Calculated properties

Formula	Space group	lab value	Theory	Remark	Result
1T-CrTe₂	P3̄m1, trigonal	saturation moment per atom 0.7 μB (magnetisation)	LDA	-	net spin moment 0.8 Bohr magnetons per atom
galena (PbS)	-	shear modulus 33 GPa (cubic, 293 K, polycrystal average from single-crystal data), Young's modulus 70.4 GPa (ultrasonic pulse echo), Poisson's ratio 0.28 (300 K, ultrasonic pulse-echo), C11 126.1 GPa (rock salt, 300 K), C12 29.8 GPa (galena, single crystal, 298 K)	PBE	-	G_iso 30.3 GPa; polycrystalline Young's modulus E 76.3 GPa; isotropic Poisson ratio ν 0.260; c11 125 GPa; c12 16.9 GPa; c13 16.9 GPa
FeOCl	Pmmn, orthorhombic	-	r2SCAN	-	m_spin(Fe) 3.73 μB
RbAuCl₄	C2/c, monoclinic	b = 5.902 Å (crystal structure determination, on the paper's own axes)	revTPSS	-	cell parameter a 12.605 Å; b lattice parameter 6.080 Å; lattice parameter c 10.259 Å; β 101.45 deg
cubic perovskite SrTiO₃	-	bulk modulus 172.03 GPa (perovskite, cubic, 298 K, isothermal, from single-crystal elastic constants, ultrasonic pulse)	PBE	-	bulk modulus K 171 GPa
SrHI₃O₉	P2₁/c, monoclinic	-	HSE06, corrected for spin-orbit coupling	-	ΔHf -0.8 eV per atom
Mg10Si3O14(OH)4	Pnn2	volume 8.94 Å³/atom (diffraction)	r2SCAN+rVV10	-	mean atomic volume 9 Å³ per atom
CaZnOS	P6₃mc, hexagonal	-	rev-vdW-DF2	-	ΔHf -2.0 eV per atom
CsCl-type HoRh	-	volume 19.26 Å³/atom (diffraction)	rev-vdW-DF2	-	mean atomic volume 19 Å³ per atom
Cs₂CdGe₃S₈	P2₁2₁2₁, orthorhombic	volume 28.32 Å³/atom (293 K, diffraction)	revPBE	it relaxed far from the starting structure	mean atomic volume 35 Å³ per atom
sinoite (Si₂ON₂)	-	formation enthalpy -888 kJ/mol (powder, 298.15 K, Knudsen-cell mass spectrometry)	HSE06	-	ΔHf -1.7 eV per atom
RbClO₃	R3m, rhombohedral	-	BLYP	it relaxed far from the starting structure; without LO-TO splitting	maximum zone-center phonon frequency (no LO-TO splitting) 848 cm-1
L12 PdAu₃	-	-	optB86b-vdW	-	cell parameter a 4.064 Å
bcc Nb	-	shear modulus 37.4 GPa, Young's modulus 104 GPa (bcc), Poisson's ratio 0.399 (bcc), C11 246 GPa (cubic, single crystal, 298 K), C12 134 GPa (single crystal, 300 K)	RPBE	-	G_iso 27.5 GPa; polycrystalline Young's modulus E 78.0 GPa; isotropic Poisson ratio ν 0.421; c11 236 GPa; c12 128 GPa; c13 128 GPa
CsTmZnTe₃	Cmcm, orthorhombic	-	HSE06, corrected for spin-orbit coupling	-	ΔHf -1.3 eV per atom
Ti₂AlC MAX phase	P6₃/mmc, hexagonal	a = 3.06, c = 13.647 Å (powder XRD)	SCAN	-	cell parameter a 3.053 Å; lattice parameter c 13.663 Å
melilite-type Sr₂MgSi₂O₇	-	optical gap 7.29 eV (powder, 10 K, host exciton peak in synchrotron VUV excitation spectrum)	PBEsol	-	calculated Eg 4.5 eV
apatite Ca₅(PO₄)₃F	-	shear modulus 46.6 GPa (fluorapatite, isotropic polycrystalline average), Young's modulus 119 GPa (ceramic), C11 141 GPa (fluorapatite, 298 K), C12 44.5 GPa (fluorapatite, sonic velocity), C13 57.5 GPa (fluorapatite, sonic velocity), C33 180.5 GPa (fluorapatite, sonic velocity)	r2SCAN	-	G_iso 45.0 GPa; polycrystalline Young's modulus E 117 GPa; c11 153 GPa; c12 48.7 GPa; c13 68.3 GPa; c33 194 GPa
SrGe2	P-3m1	volume 25.11 Å³/atom (diffraction)	SCAN	-	mean atomic volume 25 Å³ per atom
Cu12Sb4S13	I-43m	-	r2SCAN+rVV10	-	E_coh 3.78 eV per atom
Cs₂In₂(Te₄O₁₀)(TeO₃)₂	P1̄, triclinic	-	LDA	-	cell parameter a 5.748 Å; b lattice parameter 7.589 Å; lattice parameter c 11.027 Å; α 78.93 deg; β 89.51 deg; lattice angle γ 69.63 deg
type-II clathrate Na₃Si₁₇	-	-	LDA	-	mean atomic volume 19 Å³ per atom
foordite (SnNb₂O₆)	-	SnNb2O6 (C2/c): a = 17.12 Å (film, 20 nm, X-ray diffraction, on the paper's own axes)	vdW-DF-cx	-	cell parameter a 17.102 Å; b lattice parameter 4.886 Å; lattice parameter c 5.556 Å; β 90.94 deg
BaMn2P2	I4/mmm	-	r2SCAN+D4	-	bulk modulus K 56 GPa
ZB GaAs	-	bulk modulus 74.8 GPa (single crystal, 300 K, from single-crystal elastic constants)	r2SCAN+D3	-	bulk modulus K 75 GPa
C15 TaCo₂	Fd3̄m, cubic	-	rev-vdW-DF2	-	net spin moment 0.2 Bohr magnetons per atom
CaC2-type LuC₂	-	-	AM05	-	mean atomic volume 12 Å³ per atom
PtTe	R3̄m, rhombohedral	-	r2SCAN	-	E_coh 4.36 eV per atom
anosovite-type Ta₃N₅	-	-	r2SCAN	-	calculated Eg 1.6 eV
hcp Ho	P63/mmc	volume 31.12 Å³/atom (diffraction)	SCAN	-	mean atomic volume 30 Å³ per atom
CuInTe2	I-42d	volume 29.33 Å³/atom (diffraction)	rev-vdW-DF2	-	mean atomic volume 31 Å³ per atom
B1 NaBr	-	bulk modulus 19 GPa (cubic, 293 K, polycrystal average from single-crystal data)	r2SCAN+D3	-	bulk modulus K 24 GPa